When Cu2AlBSe4 (I-4) is calculated with r²SCAN+rVV10, the volume is 19.0 Å³ per atom.

When Ag7Cd4InGe4S16 (P1) is calculated with r²SCANh, the net magnetic moment is 0.00 μB per atom.

We ran HSE06 hybrid DFT on orthorhombic PrVO₃ (Pnma, #62) (remark: 4f levels left out) and found that its theoretical least direct gap is 2.66 eV and its theoretical band gap with spin-orbit coupling is 2.65 eV.

When the (100) surface of Sc2Ti3Si4 (P21/c) is calculated with r2SCAN meta-GGA, the adsorption energy of H by r2SCAN is -0.72 eV.

We ran r²SCAN+rVV10 on the monoclinic Zn₂BeO₃ (101) surface (Cc, #9) and found that its surface energy is 1.42 J/m².

We ran r2SCAN meta-GGA on the (110) surface of IrB2 (Pmmn) and found that its surface energy is 1.02 J/m².

When mullite-type Bi₂Ga₄O₉ is calculated with r²SCAN, with the LDA for the positron, the positron lifetime in the perfect crystal is 183 ps.

When tetragonal Ga₄PbSb₂Te (I4̄2m, #121) is calculated with r²SCAN+rVV10, the theoretical band gap is 0.00 eV.

We ran r2SCAN meta-GGA on cubic Co₃In₇ (Im3̄m, #229) and found that its bulk modulus is 75 GPa.

When Cu2ZnSiTe2Se2 (C2) (pH: 7) is calculated with a Pourbaix diagram (r²SCAN, with tabulated energies of ions and oxides), the driving force to decompose in water at pH 7 and 1.23 V is 3.25 eV per atom, the share of its atoms other than O and H that dissolve or leave as gas at pH 7 and 1.23 V is 50 % and the volume of the solids with oxygen that it turns into at pH 7 and 1.23 V, over its own is 0.6.

When tetragonal Mg₃MnTe₄ (I4̄2m, #121) is calculated with r²SCAN+rVV10, the theoretical band gap is 2.45 eV.

When InVCl3 (R-3) is calculated with r²SCAN+rVV10, the density is 3.42 g/cm³, the energy above competing phases is 46 meV/atom and the cohesive energy is 3.72 eV/atom.

We ran derived from HSE06, and from the study of doping limits (r²SCAN, against HSE06's band edges) on Sr3CrN4 (Pbca) and found that its span between the two doping limits is 2.55 eV.

We ran r2SCAN meta-GGA on CdIr2O6 (P-31m) and found that its volume is 12.3 Å³ per atom.

We ran HSE06 hybrid DFT on orthorhombic CON₂S₂ (P2₁2₁2₁, #19) and found that its theoretical band gap is 3.23 eV.

When orthorhombic Ca₃Mn₂O₇ (Cmc2₁, #36) is calculated with r²SCAN+U+rVV10, the bulk modulus is 170 GPa.

When Sc8SbSi7O28 (Cm) is calculated with r²SCAN0, the density is 3.68 g/cm³ and the energy above competing phases is 64 meV/atom.

We ran HSE06, as a correction to r²SCAN+rVV10 on the orthorhombic SrSnO₂ (100) surface (Pmmn, #59) (against: water) and found that its ionisation energy by HSE06 is 4.77 eV and its electron affinity by HSE06 is 2.99 eV.

When the (001) surface of Lu2CoAl4Si2 (I4/mmm) is calculated with r2SCAN meta-GGA, the adsorption energy of whole H2 in r2SCAN is -0.19 eV.

When Pd2MnIn (Fm-3m) is calculated with r2SCAN meta-GGA, the formation energy is -0.56 eV per atom.

We ran r²SCAN+rVV10 on the triclinic HoAu₃(NO₂)₄(NO₃)₁₆ (111̄) surface (P1̄, #2) (remark: may be polar) and found that its surface energy is 0.28 J/m².

We ran HSE06 hybrid DFT on CaSc2Se4 (Fd-3m) and found that its theoretical band gap is 2.61 eV.

When TaNiTe2 (Pmna) is calculated with HSE06 hybrid DFT, the theoretical band gap is 0.00 eV.

When the tetragonal Hf₄NiGa (101) surface (P4/mcc, #124) (non-spin-polarized) is calculated with DFT (PBEsol), the surface energy is 2.03 J/m².